Simulation summary

Zr2TiMo9 (space group Immm) was studied in HSE, where its computed VBM–CBM gap equals 0.0 eV.

Within r²SCAN, BaLaAlO₄ (space group I4mm) is found to have a computed VBM–CBM gap of 3.2 eV.

CaBi₂O₆ (space group P3̄1m) (biaxial ε∥ = +0.5%, (101̄0) plane) was studied in HSE, where its computed VBM–CBM gap equals 2.8 eV.

Cs₄MgCdGe₂ (space group C2/m) was studied in HSE, where its computed VBM–CBM gap equals 0.7 eV.

Experiment gives TiNi2Al (Heusler, Fm-3m) a band gap of 0 eV (a metal, no gap). TiNi2Al (space group P4/mmm) was studied in GGA-PBEsol, where its computed VBM–CBM gap equals 0.0 eV.

Within WC, PbCu₂O₃ (space group Cmmm) is found to have a computed VBM–CBM gap of 0.0 eV.

Within r²SCAN, FePd₄Ni₄ (space group I4/mmm) is found to have a computed VBM–CBM gap of 0.0 eV.

Experimentally, Ta2O5 (phase not stated) at ambient pressure has a band gap of 4.0 eV (approximate). Within TPSSh, Ta2O5 (space group C2/m) (at 3 GPa) is found to have a computed VBM–CBM gap of 3.0 eV.

Within PBEsol+D3(BJ), gold(III) chloride (space group P2₁/c) (at 4 GPa) is found to have a computed VBM–CBM gap of 1.1 eV.

Within HSE, Fe₆N (space group P3̄1m) is found to have a computed VBM–CBM gap of 0.0 eV.

Ti2N2S (space group Cmc21) (+1% uniaxial strain along [001]) was studied in HSE, where its computed VBM–CBM gap equals 2.2 eV.

Fe2Rh5Cu (space group I4/mmm) was studied in PBEsol+DMFT, where its computed VBM–CBM gap equals 0.0 eV.

C6Cl6 (space group P21/c) (-0.5% biaxial strain in the (100) plane) was studied in DD-PBE0, where its computed VBM–CBM gap equals 6.1 eV.

Fe₃Sn₂ (space group R3̄m) was studied in TASK, where its computed VBM–CBM gap equals 0.0 eV.

Al₇P₂As₃Bi₂ (space group R3m) was studied in HSE, where its computed VBM–CBM gap equals 0.3 eV.

When unstrained Ta3Au (A15, Pm-3n) is measured, the band gap is 0 eV (a metal, no gap). Within OFR2, A15 Ta₃Au (space group Pm3̄n) (biaxial ε∥ = -3%, (111) plane) is found to have a computed VBM–CBM gap of 0.0 eV.

Within PBEsol+D3(BJ), sulfur trioxide (space group P2₁/c) (biaxial ε∥ = +3%, (001) plane) is found to have a computed VBM–CBM gap of 5.7 eV.

MnCo₄Ga₃ (space group Pmmm) (biaxial ε∥ = +1.6%, (100) plane) was studied in GGA-PBEsol, where its computed VBM–CBM gap equals 0.0 eV.

As measured, VCl3 (R-3) has a band gap of 2.08 eV (film, 1 layer, 4.3 K, scanning tunnelling spectroscopy). VCl3 (space group C2/m) was studied in HSE06+D3(BJ), where its computed VBM–CBM gap equals 2.5 eV.

α-NbPt₃ (under biaxial strain of +1% in the (100) plane, other dimensions fixed) was studied in TM, where its computed VBM–CBM gap equals 0.0 eV.

Within GGA-PBEsol, Co6HfZr2Si6 (space group C2/m) (+3.6% shear strain between [010] and [001]) is found to have a computed VBM–CBM gap of 0.0 eV.

chromium ditelluride (space group Pnnm) (biaxial ε∥ = +1%, (001) plane) was studied in HSE (remark: not the ground state), where its computed VBM–CBM gap equals 0.0 eV.

Measurements on MgMoO4 (C2/m) find a band gap of 4.97 eV (single crystal, optical absorption edge). Within DD-r2SCANH, wolframite-type MgMoO4 (space group P2/c) is found to have a computed VBM–CBM gap of 4.6 eV.

Within GGA-PBEsol, Hg₃ZnSe₂Te₂ (space group R3m) is found to have a computed VBM–CBM gap of 0.0 eV.

Within HSE06+D3(BJ), YBrClI (space group P-1) (+1% uniaxial strain along [010], other dimensions held) is found to have a computed VBM–CBM gap of 3.6 eV.

Within r²SCAN, Fe₃CoPdCu (space group P3m1) is found to have a computed VBM–CBM gap of 0.0 eV.

Within DFT-LDA, Ba₂TiSnS₆ (space group P4mm) (biaxial ε∥ = -2.4%, (001) plane) (remark: doubtful: it relaxed to a cell whose proportions differ from the given one's by over 8%) is found to have a computed VBM–CBM gap of 0.0 eV.

Within MS1, Pb3Si3N8 (space group P-6) (-0.8% biaxial strain in the (0001) plane) is found to have a computed VBM–CBM gap of 0.4 eV.

Hf2NbSe6 (space group C2/m) was studied in TM, where its computed VBM–CBM gap equals 0.0 eV.

Within DD-r2SCANH, AlSeCl (space group Pmmn) (at 0.5 GPa) is found to have a computed VBM–CBM gap of 2.7 eV.

Nb₃CoNi₂Si₃ (space group P3m1) (under biaxial strain of +1% in the (0001) plane, other dimensions fixed) was studied in GGA-PBEsol, where its computed VBM–CBM gap equals 0.0 eV.

Within DSH, Rb₄HfS₄ (space group I4̄2m) (at 4 GPa) is found to have a computed VBM–CBM gap of 5.1 eV.